1. RbYLuF7 (Amm2): DFT (PBEsol) Debye temperature from elastic wave velocities 303.0 K
2. monoclinic ordered PtGe0.5Si0.5 (Cm, No. 8): DFT (PBEsol) intrinsic resistivity at 300 K 8.3 μΩ cm
3. tetragonal ZnCu2CdBa (I-4m2, No. 119), at the lattice parameters of BaCdAu2Zn: DFT (PBEsol) (remark: doubtful: it relaxed to a cell whose proportions differ from the given one's by over 8%) N(E) within ~0.2 eV of EF 0.457 states/eV per atom
4. monoclinic Ge3O4 (P21/c, No. 14), +0.75% axial strain in the [001] direction: rVV10 frequency of the lowest Γ-point optical mode (negative values denote imaginary frequencies) 95.84 cm^-1
5. Mg4GeSe4S (Cm): TASK effective mass of electrons 0.15 m_e
6. rhombohedral TaLu6O12 (R-3, No. 148): HSE06 hybrid DFT (remark: doubtful: the average over energy may be far from the value at the Fermi level itself, and can even change the other way) N(E) within ~0.4 eV of EF 0.417 states/eV per atom
7. tetragonal ZnPd5Hf (P4/mmm, No. 123): HSE06 hybrid DFT single-crystal elastic constant C33 169.4 GPa, single-crystal elastic constant C44 74.14 GPa, polycrystalline Poisson's ratio ν (Hill average) 0.331, aggregate compressional wave velocity VP 4.397 km/s, polycrystalline transverse sound velocity 2.211 km/s, Debye temperature from elastic wave velocities 292.0 K
8. tetragonal PbSnIn2 (I-4m2, No. 119): DFT (PBEsol) frequency of the lowest Γ-point optical mode (negative values denote imaginary frequencies) 59.84 cm^-1
9. trigonal ZnBeS2 (P3m1, No. 156), -3% strain along the [1-100] axis, no transverse cell relaxation: HSE06 hybrid DFT calculated band gap Eg 3.90 eV
10. orthorhombic indium monosulfide (Pnnm, No. 58): r²SCAN+D3(BJ) (remark: doubtful: two programs disagree under rev-vdW-DF2) a-axis length 4.499 Å [observed: a = 4.451, b = 10.65, c = 3.946 Å (orthorhombic, single crystal, 275 K, single-crystal X-ray diffraction, on the paper's own axes)]
11. AlRh (I41/amd), on the lattice of AlCu: DFT (PBEsol) basal-plane ρλ 9.019 10⁻¹⁶ Ω m²
12. Ba2Nb2O7 (C2/m), +3% uniaxial strain along [010], other dimensions held: GW (G0W0@PBEsol) calculated band gap Eg 5.72 eV
13. B19 PdTi (Pmma, No. 51), under +3.38% shear between [001] and [100]: SevenNet-l3i5 (machine-learned potential) (remark: without LO-TO splitting) highest optical phonon frequency at Γ 197 cm^-1
14. tetragonal ScY2MgO (P4/mmm, No. 123): r2SCAN meta-GGA frequency of the lowest Γ-point optical mode (negative values denote imaginary frequencies) 116.6 cm^-1
15. monoclinic MgK2GeSeS3 (Cm, No. 8): r2SCAN meta-GGA volume 24.8 Å^3/atom
16. tetragonal cadmium selenide (CdSe) (P42/mnm, No. 136), under +3.6% shear between [110] and [001]: HSE06 hybrid DFT (remark: without LO-TO splitting) highest optical phonon frequency at Γ 190 cm^-1
17. tetragonal Ru2SrP2 (I4/mmm, No. 139): DFT (PBEsol) volume 17.7 Å^3/atom
18. monoclinic Li2SrGeS2Se2 (C2, No. 5), (001) in-plane biaxial strain of -2%: DFT (PBEsol) (remark: without LO-TO splitting) highest optical phonon frequency at Γ 409 cm^-1
19. CaMgSe2 (R3m): r2SCAN meta-GGA density ρ 3.947 g/cc, mean NN distance 2.807 Å, a-axis length 3.968 Å, unit-cell parameter c 20.58 Å, d_min(Mg–any atom) 2.746 Å
20. tetragonal Ga2BeSiN4 (I-42m, No. 121): MS2 calculated band gap Eg 3.45 eV
21. rhombohedral ScAg2NaCl6 (R-3, No. 148): r2SCAN meta-GGA calculated band gap Eg 3.30 eV
22. tetragonal AuRbC2 (P4/mmm, No. 123), at the lattice parameters of KAuC2: SCAN calculated band gap Eg 2.17 eV
23. monoclinic Cd2CaCs2S4 (C2/m, No. 12), +1.2% axial strain in the [100] direction: HSE06 hybrid DFT calculated band gap Eg 3.00 eV
24. tetragonal Zn2PdZr3 (P4/mmm, No. 123): r2SCAN meta-GGA compression modulus 123 GPa